DFT results

Formula, Symmetry, Case, Theory, Remark, Result, experimental value
ZnCdGeSiO6, Pc, -, MACE-MPA-0 (machine-learned potential), -, atomic volume 9.7 Å^3/atom, -
(010) beta-zirconium monosilicide surface, #63, 19.9 Å thick, WC, -, calculated bandgap 0.00 eV, "bulk ZrSi (phase not stated): band gap = 0 eV (metallic, no gap)"
LaPd2Sb2, #129, -, DFT-LDA, -, calculated bandgap 0.00 eV, "band gap = 0 eV (a metal, no gap)"
(11-20) CuPt-type In0.5Al0.5P surface, -, 4.0 Å thick, DFT (PBE), doubtful: it includes the strain energy of another functional's geometry, surface energy per unit area 0.55 J/m², -
(10-10) platinum ditelluride surface, #164, 10.5 Å thick, PBE+D3(BJ)-ATM, -, surface energy per unit area 0.81 J/m², -
VMoN2, #164, "neutral H_i defect, cell size N_atoms = 36", DFT (PBEsol), -, maximum host-atom displacement 0.058 Å, -
(100) PdNiGeSi surface, #31, 6.7 Å thick, DFT (PBE), -, DOS within ~0.2 eV of EF 0.398 states/eV per atom, -
HfZr2N3, #164, -, DFT (PBE), doubtful: it includes the strain energy of another functional's geometry, formation enthalpy -1.81 eV atom⁻¹, -